We ran r2SCAN on ordered W0.4Mo0.6 (space group C2/m, No. 12) and found that its volume is 15.8 Å³ per atom.
When SrGaSiH (space group P3m1) (+1.2% biaxial strain in the (10-10) plane) is calculated with HSE06, the volume is 19.1 Å³ per atom. Measurements on unstrained SrGaSiH (P3m1) find a volume of 19.00 Å³/atom (diffraction).
We ran PBEsol on ZrIrGa5 (space group P4/mmm, No. 123) ((001) biaxial strain, ε = -1%) (remark: doubtful) and found that its strain energy per atom is 2.051 meV per atom.
We ran PBEsol on ordered MgS0.5Se0.25Te0.25 (space group P3m1, No. 156) ((0001) biaxial strain, ε = -2%) and found that its lowest zone-center optical phonon frequency (negative if imaginary) is 31.24 cm-1.
When Nb2CoCu (space group I4/mmm, No. 139) (+1.5% [110] uniaxial strain) is calculated with r2SCAN, the average transverse strain is -0.430 %.
We ran rev-vdW-DF2 on LaSeCl (space group Pmmn, No. 59) (remark: without LO-TO splitting) and found that its ω_max(Γ) is 196 cm-1.
When W4Ru5Ag (space group C2/m, No. 12) is calculated with r2SCAN, the DOS within ~0.2 eV of EF is 0.574 states/eV per atom.
We ran LDA on monoclinic HfO2 (space group P2_1/c, No. 14) ((001) biaxial strain, ε = -2.25%) and found that its electron effective mass m* is 1.21 m_0.